Computed values

hexagonal Al$_2$LaPt$_3$ (space group P6/mmm, No. 191) by r2SCAN meta-GGA -> volume 18.1 Å³ per atom
rhombohedral Co$_9$NbTa$_2$ (space group R-3m, No. 166) by r2SCAN meta-GGA -> volume 11.9 Å³ per atom
D019 InTi$_3$ by r2SCAN meta-GGA -> volume 18.0 Å³ per atom
orthorhombic Ba$_2$CuPd (space group Pmmn, No. 59) by r2SCAN meta-GGA -> volume 31.7 Å³ per atom
MnCo3Al4 (space group I4/mmm) by r2SCAN meta-GGA -> volume 11.9 Å³ per atom
cubic CMgSc$_3$ (space group Pm-3m, No. 221) by r2SCAN meta-GGA -> volume 19.6 Å³ per atom
Rb2NaPoO3(OH)3 (space group R3), no spin by r2SCAN meta-GGA -> volume 14.1 Å³ per atom
monoclinic Cu$_2$GeSeTe$_3$Zn (space group Cm, No. 8) by r²SCAN+rVV10 -> volume 25.4 Å³ per atom
trigonal Ba$_9$In$_3$O$_2$ (space group P-3m1, No. 164) by r²SCAN+rVV10 -> volume 36.4 Å³ per atom
orthorhombic Ca$_2$Ni$_7$P$_4$ (space group Pmn2$_1$, No. 31) by r²SCAN+rVV10 -> volume 13.1 Å³ per atom [experiment: volume 13.61 Å³/atom (diffraction)]
orthorhombic CoCrHf (space group Amm2, No. 38) by r2SCAN meta-GGA -> volume 14.6 Å³ per atom
CuAu-ordered GaInP$_2$ by r²SCAN+rVV10 -> volume 22.7 Å³ per atom
triclinic Ca$_4$N$_4$Ti (space group P-1, No. 2) by HSE06 hybrid DFT -> volume 15.6 Å³ per atom [experiment: volume 15.77 Å³/atom (diffraction)]
AgTe5 (space group Cmcm) by r²SCAN+rVV10 -> volume 29.5 Å³ per atom
tetragonal In$_2$TaTi$_3$ (space group P4/mmm, No. 123) by r²SCAN+rVV10 -> volume 18.4 Å³ per atom
ScB12 (space group Fm-3m) by r2SCAN meta-GGA -> volume 7.8 Å³ per atom [experiment: volume 7.80 Å³/atom (diffraction)]
defect chalcopyrite zinc thiogallate by r2SCAN meta-GGA -> volume 21.0 Å³ per atom
triclinic GeO$_{40}$Pb$_{24}$Ti$_7$ (space group P1, No. 1) by r²SCANh -> volume 17.9 Å³ per atom
YSc3O6 (space group Ia-3) by r2SCAN meta-GGA -> volume 12.6 Å³ per atom
orthorhombic FeGaMn (space group Pnma, No. 62) by r2SCAN meta-GGA -> volume 13.2 Å³ per atom
orthorhombic CHf$_3$Sn (space group Cmcm, No. 63) by GGA-PBEsol -> volume 17.8 Å³ per atom
orthorhombic BrO$_4$Y$_3$ (space group Cmcm, No. 63) by r2SCAN meta-GGA -> volume 17.3 Å³ per atom
Cu2InBS4 (space group No. 82) by r2SCAN meta-GGA -> volume 17.4 Å³ per atom
tetragonal Ge$_3$Mo$_5$ (space group I4/mcm, No. 140) by GGA-PBEsol -> volume 14.8 Å³ per atom